Computed values

orthorhombic Mg₂PdPt₄Zn₃ (space group Pmmm)
functional: r2SCAN meta-GGA
electrical resistivity due to phonon scattering at room temperature in the direction of highest conductivity, calculated with r²SCAN: 2.93 micro-ohm cm
ratio of the largest to the smallest principal resistivity calculated with r2SCAN: 2.28
r2SCAN electron-phonon resistivity at 77 K in the Ziman approximation: 0.76 micro-ohm cm
phonon-limited temperature coefficient of resistivity α (r2SCAN, 300 K): 0.353 % per K
Drude relaxation time at room temperature (r2SCAN): 29.0 fs
ħω_p (r²SCAN): 6.47 eV

orthorhombic Pd₂Ga (space group Pnma)
functional: r²SCAN+rVV10
atomic volume: 14 Å3/atom
expt.: volume = 14.43 Å³/atom (295 K, diffraction)

tetragonal Li₂HgO₂ (space group I4/mmm)
functional: r2SCAN meta-GGA
ε_∞ (r2SCAN): 3.40

chromatite (calcium chromate), temperature: 300
functional: Boltzmann equation in PET-MAD, on a structure that the potential relaxed and DFT didn't
average κ_L at room temperature (MLIP, BTE): 4.95 W/m·K
phonon thermal conductivity in the direction of highest conductivity at room temperature from Boltzmann transport calculations with an ML potential: 6.66 W/m·K
lattice contribution to the thermal conductivity at room temperature, minimized over direction (Boltzmann equation, ML interatomic potential): 4.10 W/m·K
ratio of κ_L along the most conductive direction to that along the least conductive at room temperature (Boltzmann transport, ML interatomic potential): 1.63
average isotopically pure lattice thermal conductivity at room temperature (BTE, machine-learning potential): 4.98 W/m·K
phonon ⟨Γ/ω⟩ at room temperature (MLIP, BTE): 2.8 %

monoclinic ordered PbBr₀.₅Cl₁.₅ (space group P2₁/m)
functional: r²SCAN+rVV10
lowest optical phonon frequency: 27 cm-1
maximum vibrational wavenumber: 224 cm-1

Cd(BH4)2 (space group P-4n2)
functional: r2SCAN meta-GGA
calculated density: 2.33 g/cm³
decomposition energy (negative if stable): 23 meV per atom
atomization energy per atom: 2.97 eV/atom

monoclinic potassium carbodiimide (K₂CN₂) (space group C2/m)
functional: r²SCAN+rVV10
electron density-of-states effective mass: 0.71 m_e
electron effective mass in the lightest direction: 0.60 m_e
heaviest principal electron mass: 0.80 m_e
CB to CB+1 separation ΔE at the CBM k-point: 1.31 eV
density of states effective mass of holes m_dh: 7.56 m_e
lowest hole effective mass in any crystal direction: 1.42 m_e

rhombohedral BaCaNH (space group R3m)
functional: PBE0
theoretical minimum vertical gap between the valence and conduction bands: 3.54 eV
calculated density: 4.07 g/cm³

cubic ZrAuAl (space group F4̄3m)
functional: DFT (PBEsol)
PBEsol (∂P/∂T)_V at room temperature: 2.87 MPa/K
absolute value of the thermal pressure coefficient at room temperature (PBEsol): 2.87 MPa/K

MgRh2Al (space group P4/mmm)
functional: r2SCAN meta-GGA
calculated density: 7.68 g/cm³
decomposition energy (negative if stable): -15 meV per atom
atomization energy per atom: 4.94 eV/atom
DOS at the Fermi level: 0.27 per eV per atom

orthorhombic YSeI (space group Pmmn)
functional: DFT (PBE)
maximum eigenvalue of the hole effective-mass tensor: 17.43 m_e
density of states effective mass of holes m_dh: 1.21 m_e
energy separation between the highest and second-highest valence bands at the VBM k-point: 0.08 eV
minimum splitting between the top two valence bands near the VBM: 0.02 eV
limited conduction-band density-of-states mass: 1.28 m_e

tetragonal CaLa₂Se₄ (space group I4̄2d)
functional: r²SCAN+rVV10
calculated density: 5.75 g/cm³
decomposition energy (negative if stable): 6 meV per atom
atomization energy per atom: 5.41 eV/atom

orthorhombic TlCuThTeSe₂ (space group Cmcm)
functional: r²SCAN+rVV10
remark: without LO-TO splitting
highest phonon wavenumber at q = 0 (without LO–TO splitting): 185 cm-1

hexagonal manganese(II) sulfide (MnS) (space group P6₃/mmc)
functional: r2SCAN meta-GGA
electron density-of-states effective mass: 1.75 m_e
electron effective mass in the lightest direction: 0.57 m_e
heaviest principal electron mass: 1.51 m_e
CB to CB+1 separation ΔE at the CBM k-point: 1.69 eV
density of states effective mass of holes m_dh: 0.86 m_e
lowest hole effective mass in any crystal direction: 0.41 m_e

orthorhombic Mg₂TcRuB₂ (space group F222)
functional: r2SCAN meta-GGA
calculated density: 5.62 g/cm³
decomposition energy (negative if stable): 143 meV per atom
atomization energy per atom: 4.90 eV/atom
DOS at the Fermi level: 0.32 per eV per atom

α-GeTe (space group R3m), no spin
functional: r²SCAN+rVV10
atomic volume: 27 Å3/atom
expt.: GeTe (Fm-3m): volume = 27.27 Å³/atom (diffraction)